compound & space group & system & observed & theory & remark & result \\
\hline
ReRh$_{2}$ & No. 63 & - & - & GGA-PBEsol & - & bulk modulus 344 GPa \\
tetradymite (Bi$_{2}$Te$_{2}$S) & No. 166 & shear strain of +1.12% between the [1$\bar{1}$00] and [0001] directions & unstrained Bi2Te2S (R-3m): band gap 0.22 eV (polycrystal, from the Seebeck coefficient against temperature) & evGW0@r²SCAN & - & computed smallest direct gap 0.742 eV \\
LiZrRhSn & No. 216 & - & - & LDA & - & lowest optical phonon at the zone centre (negative if imaginary) 174.7 cm⁻¹ \\
K$_{3}$ZnF$_{6}$ & No. 2 & (001) plane strained biaxially by -3% & - & GGA-PBEsol & without LO-TO splitting & top optical phonon 450 cm-1 \\
La$_{4}$Cu$_{4}$O$_{4}$SSe$_{3}$ & No. 99 & - & - & PET-OMAD-S (machine-learned potential) & - & volume 17.3 Å³/atom \\
ordered Mg$_{0.75}$Hg$_{0.25}$S & No. 215 & - & - & LDA & - & volume 22.5 Å³/atom \\
PrInSe$_{2}$ & No. 38 & - & - & PET-OMat-S (machine-learned potential) & - & bulk modulus 55 GPa \\
Cu2InGaSe2Te2 & C2 & - & - & r²SCAN & without LO-TO splitting & top optical phonon 211 cm-1 \\